Task: estimate the r2SCAN+rVV10 result for tin ditelluride (SnTe2) (space group P-3m1).
Answer: mean atomic volume 32.2 A^3/atom

Task: estimate the HSE06+D3 result for Mg2CdCl6 (space group P-31m).
Answer: mean atomic volume 22.5 A^3/atom

Q: What does DFT (r2SCAN) give for thoreaulite (SnTa2O6)?
A: The mean atomic volume is 13.0 A^3/atom.
As measured, SnTa2O6 (Cc) has a volume of 12.85 Å³/atom (diffraction).

Q: What does r2SCAN+rVV10 give for Ta2SiTe4 (space group P2_1/c)?
A: The mean atomic volume is 26.0 A^3/atom.

Task: estimate the DFT (r2SCAN) result for CaO2 (space group C2/c).
Answer: mean atomic volume 12.6 A^3/atom

Task: estimate the r2SCAN+D4 result for ZrTe2S (space group P2_1/m).
Answer: mean atomic volume 28.0 A^3/atom

Q: What does DFT (r2SCAN) give for ScRh2In (space group P6_3/mmc)?
A: The mean atomic volume is 17.8 A^3/atom.

Q: What does r2SCAN+rVV10 give for SrHf3S6 (space group C2/m)?
A: The mean atomic volume is 23.7 A^3/atom.